Simulation summary

CuGeF6 (P-1, No. 2), -1% (001) biaxial strain; sX-LDA; theoretical band gap 7.6 eV
Mg3PbSe2Te2 (Amm2, No. 38); BLYP; electron effective mass m* 0.29 m_e
Au2HfMgSi2 (P-6m2, No. 187); r²SCAN+D3(BJ)-ATM; volume per atom 17 Å³/atom
Zn5SSe2Te2 (R3m, No. 160); PET-OMAD-S (machine-learned potential) (remark: without LO-TO splitting); ω_max(Γ) 218 cm^-1
CuAgBr2 (P-4m2); PBEsol; arithmetic mean of the Voigt and Reuss shear moduli 6.73 GPa; Young's modulus (Voigt–Reuss–Hill average) 19.23 GPa; ω_max(Γ) of the simulation cell 161.9 cm^-1; ν (Hill average) 0.427; polycrystalline P-wave velocity 3.111 km s⁻¹; transverse sound velocity vt of the polycrystalline aggregate 1.108 km s⁻¹
SnScSr (P4/nmm, No. 129); PET-OMAD-S (machine-learned potential); volume per atom 30 Å³/atom
ZnPt2ScLa (I-4m2, No. 119), +3% (001) biaxial strain; LDA; theoretical band gap 0.0 eV
Cd2HgBeS4 (R3m, No. 160), using the BeHgZn2S4 cell parameters; PBEsol; min. optical phonon freq. at Γ (imag. as negative) -31.56 cm^-1
Mg3ZnAg2 (P4/mmm); r2SCAN; density 5.505 g/cc; mean NN distance 2.846 angstrom; lattice constant a 3.293 angstrom; length of lattice vector c 9.846 angstrom; avg. NN distance at the Zn site (8 neighbors) 2.839 angstrom
RuLaBa2O6 (P-1, No. 2), under biaxial strain of +1% in the (100) plane, other dimensions fixed; r2SCAN (remark: not the ground state); maximum local spin moment 1.831 μB; E_strained − E_unstrained 2.749 meV per atom; mean biaxial stress (tension positive) 2.752 GPa [measured: unstrained RuLaBa2O6 (P-1): ordered moment = 1.96 μB (powder, for Ru, neutron diffraction)]
Al2MgO4 spinel, +2% [110] uniaxial strain; r2SCAN; min. optical phonon freq. at Γ (imag. as negative) 259.0 cm^-1; mean high-frequency relative permittivity 2.910; isotropically averaged refractive index n(λ → ∞) 1.706 [measured: unstrained Al2MgO4 (Fd-3m): electronic permittivity = 3 (from n squared), refractive index = 1.72 (mean index)]
Al3PO7 (R3m, No. 160); r²SCAN+D4; formation enthalpy -3.1 eV per atom
BiAsSe3 (R3m, No. 160); r²SCAN+D3(BJ); lattice constant a 3.951 angstrom; length of lattice vector c 28.66 angstrom; density 6.696 g/cc; mean NN distance 2.759 angstrom; shortest center-to-vertex distance in the Se coordination polyhedron 2.655 angstrom; maximum first-shell bond length around selenium 3.041 angstrom
AgNaS (F-43m, No. 216); PET-MAD-S 1.6+D3(BJ) (machine-learned potential); arithmetic mean of the Voigt and Reuss shear moduli 20.61 GPa; Young's modulus (Voigt–Reuss–Hill average) 54.21 GPa; C11 75.87 GPa; C12 35.51 GPa; C44 20.89 GPa; ν (Hill average) 0.316
Al5P4Sb (I-4); PBEsol; orientationally averaged effective hole mass (harmonic average) 0.328 m_e; arithmetic mean of the Voigt and Reuss shear moduli 41.58 GPa; Young's modulus (Voigt–Reuss–Hill average) 106.0 GPa; C11 125.3 GPa; C12 50.49 GPa; C13 59.76 GPa
PdRuSc2 (P4/mmm, No. 123); PBEsol+SOC; theoretical band gap 0.0 eV
CrCu2Pd (P4/mmm); LDA+SOC; net magnetic moment μ 1.0 μ_B/atom
ZnHfSb (P4/nmm); r2SCAN; volume per atom 21 Å³/atom
Mn2LuO6 (P-31m, No. 162); PBEsol; formation enthalpy -2.2 eV per atom
FeO (P4_2/mmc, No. 131), using the CuO cell parameters; PBEsol; mean NN distance 1.930 angstrom; avg. NN distance at the Fe site (4 neighbors) 1.930 angstrom
TlKH2I4 (I422, No. 97); r2SCAN; volume per atom 34 Å³/atom
Ba2Zn3 (P-3m1); PBEsol+D3(BJ); density of states N(E) averaged over approximately EF ± 0.2 eV 0.804 states/eV per atom
GaRhPdTi (I-4m2, No. 119); r²SCAN+SOC; volume per atom 14 Å³/atom
AlFe4VSi2 (R-3m, No. 166); LDA (remark: doubtful: the gap is so narrow that the bands may be inverted); electron effective mass m* 1.84 m_e
RhAg4 (I4/m), +2.4% uniaxial strain along [001]; r²SCAN+rVV10; density of states N(E) averaged over approximately EF ± 0.2 eV 0.430 states/eV per atom
Ti2TaSiC4 (P3m1, No. 156); r²SCAN+rVV10; volume per atom 13 Å³/atom
NaScBa2O4 (P4/mmm, No. 123); r²SCAN0; theoretical direct band gap 2.812 eV
Ag4CaP2 (Cmmm, No. 65), at 10 GPa; HSE06; density of states N(E) averaged over approximately EF ± 0.2 eV 0.175 states/eV per atom
NS (P2_1/c, No. 14); M06-SX (remark: doubtful: a label or description may not fit the structure that was computed); theoretical direct band gap 4.173 eV
SrAuAs (Cmcm); PET-OMat-S (machine-learned potential); volume per atom 27 Å³/atom
Sn3GeO4 (R3); HSE06; theoretical band gap 2.6 eV
Pd3Ca2Sb (R-3m, No. 166); HSE06 (remark: doubtful: it includes the strain energy of another functional's geometry); formation enthalpy -0.9 eV per atom